* Mn6CN2 (P-31m), at 10 GPa: PBEsol+DMFT largest lasting moment of a d shell in the paramagnet 1.233 μB, largest instantaneous moment of a d shell 2.323 μB, mass enhancement of the quasiparticles 2.728
* Li1 O2 Ta1 (P3m1, no. 156), P3m1 order with 38% unlike pairs: SCAN (remark: doubtful: it includes the strain energy of another functional's geometry) energy of formation -2.29 eV per atom
* As2 Ca1 Co1 (P4/nmm, no. 129), at 6 GPa: DFT (LDA) volume 16.6 Å³ per atom
* LaP (Fm-3m), on the lattice of AmP: AM05 density of states within about 0.2 eV of the Fermi level 0.162 states/eV per atom, mean Fermi velocity 3.803 10⁵ m/s
* Cs1 In1 Se2 (C2/c, no. 15): SOGGA calculated smallest direct gap 1.972 eV
* Cr1 Ir6 Ru2 (C2/m, no. 12), +0.8% biaxial strain in the (001) plane: hybrid DFT (HSE06) calculated band gap 0.00 eV
* CS2 (Pnma), at 0.5 GPa: HSE06+D3 (remark: without LO-TO splitting) top optical phonon 1575 cm⁻¹ [measured: CS2 (Cmce) at ambient pressure: highest zone-centre phonon 1530 cm⁻¹ (ATR infrared)]
* In1 La1 Sb1 Se4 Tl1 (P2/m, no. 10): PET-MAD-S 1.6 (machine-learned potential) lowest optical phonon at the zone centre (negative if imaginary) -54.36 cm⁻¹
* Ag2 Lu1 (P6/mmm, no. 191): PET-MAD-S 1.6 (machine-learned potential) energy of formation -0.20 eV per atom
* Bi4SSe3Te2 (R3m): vdW-DF-cx (remark: doubtful: it includes the strain energy of another functional's geometry) energy of formation -0.35 eV per atom
* Mg1 S4 Sc2 (Fd-3m, no. 227), +3% uniaxial strain along [001]: PET-MAD-S 1.6 (machine-learned potential) volume 21.8 Å³ per atom [measured: unstrained Mg1 S4 Sc2 (Fd-3m): volume 21.43 Å³/atom (diffraction)]
* Cr2GaN (R-3m): MACE-MPA-0 (machine-learned potential) energy of formation -0.34 eV per atom